First-principles data

* In2GaP2Sb (space group I-4m2), Cd substituting for In, 1 in 10: LDA (remark: doubtful: it includes the strain energy of another functional's geometry) substitutional energy 0.4 eV
* Sc₆CN₂ (space group C2/m), (100)-oriented surface, 20.6 Å film: r2SCAN average nearest-neighbor distance 2.217 Å, slab thickness between the outermost nuclei 18.47 Å, shortest interatomic distance d_min 2.164 Å
* V8Cr (space group I4/mmm), (100) surface, 8.8 Å film: LDA density of states within about 0.2 eV of the Fermi energy 1.262 states/eV per atom
* MgY₂S₃, (100) surface slab, about 8 Å thick ({110} on the underlying cubic axes), with La for the outermost Y: HSE06 calculated band gap 0.0 eV
* Ta₂Mo (space group P3̄m1), (112̄0)-oriented surface, 9.1 Å film: HSE06 workfunction 4.8 eV
* Pd₂AgSn₂ (space group P3̄m1): PBEsol density of states within about 0.2 eV of the Fermi energy 0.304 states/eV per atom
* W₂P₃ (space group C2/m): r2SCAN density of states within about 0.4 eV of the Fermi energy 0.327 states/eV per atom
* Lu₂O₃ (lutetium oxide) (space group R3̄c), (0001)-oriented surface, 7.4 Å film: r2SCAN calculated minimum vertical band gap 2.735 eV; vs measured: bulk Lu2O3 (Ia-3): band gap 5.79 eV (optical spectra)
* Mg₂Y₄MnCrB₂ (space group I4/mmm): MACE-MPA-0 (machine-learned potential) bulk modulus K 51 GPa
* Sc₂MnPd₉ (space group P4/mmm), Hf substituting for Sc, 1 in 4: HSE06 density of states within about 0.4 eV of the Fermi energy 0.475 states/eV per atom, degree of spin polarisation around EF -6.11 %, total spin moment per cell 9.553 μB, maximum local spin moment 4.540 μB
* CsRbAu₂S₄ (space group P4/m): LDA (remark: doubtful: it includes the strain energy of another functional's geometry) formation enthalpy -0.7 eV per atom
* MgScZr (space group I4mm), (110)-oriented surface, 11.3 Å film: r2SCAN specific surface energy 1.4 J/m2